Simulation summary

Compound, Symmetry, System, Theory, Remark, Calculated bandgap [eV], measured
Mg₂Pd₃As₂(010) surface, "C2/m, No. 12", 9.2 Å thick film, HSE06, -, 0.00, -
CaAu₂GaAl, "I-4m2, No. 119", -, AM05, -, 0.00, -
NaLa₂TlS₄, "P2/m, No. 10", -, HSE06, -, 2.43, -
NbMo₂(001) surface, "I4/mmm, No. 139", 4.8 Å thick film, HSE06, -, 0.00, -
Ca2MgSe3, Immm, -, HISS, -, 3.66, -
SrY4Rh5, P4/mmm, "(110) surface, 4.8 Å film", HSE06, -, 0.00, -
Sr₂Rh, -, "(111)-cut slab, around 8 angstroms thick, outermost strontium swapped out for calcium", HSE06, -, 0.00, -
Ru₂Pt₃(10-11) surface, "R-3m, No. 166", 7.0 Å thick film, HSE06, -, 0.00, -
AlIn₂As₃, "Cmc2₁, No. 36", -, HISS, -, 1.66, -
Cd₂HgS₂Te(100) surface, "I-4m2, No. 119", 4.3 Å thick film, sX-LDA, -, 1.72, -
Ag₂GeS₂Se, "Cmc2₁, No. 36", -, HSE06, -, 1.51, -
Ca₄MgTe₄S, "Immm, No. 71", -, r2SCAN, -, 2.10, -
SrPtGa3, I4mm, -, MS0, -, 0.00, -
NaSO₄, "P-1, No. 2", -, PBEsol, -, 3.90, -
MgMnBi₂S₄Cl₂(010) surface, "C2/m, No. 12", 5.7 Å thick film, r2SCAN, not the ground state, 0.77, -
Fe5Sn, P-3m1, "(10-10) surface, 7.1 Å film", PBEsol+DMFT, -, 0.00, -
ZrTi2Sn2Se10, C2/m, "sheet, 2 layers", r²SCAN+D3(BJ), -, 0.40, -
ZnSnBi₂(110) surface, "I-42d, No. 122", 4.6 Å thick film, HSE12s, -, 0.69, -
Hf₂Si, -, "(10-10)-cut slab, around 12 angstroms thick, outermost hafnium swapped out for tantalum", HSE12s, -, 0.00, -
Ba₆Sr₂Pd(111) surface, "Fm-3m, No. 225", 14.4 Å thick film, optB88-vdW, -, 0.00, -
NaAgC₂(110) surface, "P4/mmm, No. 123", 15.8 Å thick film, HSE06, -, 2.49, -
Y₅PtTe₄(110) surface, "I4/mmm, No. 139", 6.0 Å thick film, HSE06, -, 0.00, -
HfTiPd₄Al₂, "P-6m2, No. 187", -, HISS, -, 0.00, -
CrCuMn₂O₄F₄, "Immm, No. 71", -, HSEsol, doubtful, 0.45, -
Rb₂SrSnTe₄(100) surface, "I-42m, No. 121", 13.0 Å thick film, HSE12s, -, 2.09, -
YCoGa(10-10) surface, "P-62m, No. 189", 6.0 Å thick film, HSE12s, -, 0.00, -
Tl2CdSiTe4, I-42m, -, HSE06, -, 1.23, -
AgPd₇, "C2/m, No. 12", -, AM05, -, 0.00, -
β-MgAgSb, P4/nmm, -, PBEsol, -, 0.00, MgAgSb (I-4c2): band gap = 0.16 eV (estimate from experiment)
Fe8N, -, "(101) film, about 8 Å thick, with Al for the outermost Fe", HSE06, -, 0.00, -
Y2NiF8, C2/m, "(110) surface, 16.5 Å film", HSE03, -, 5.89, -
Pd₂SnSe₃(0001) surface, "P-3m1, No. 164", 5.0 Å thick film, HISS, -, 0.00, -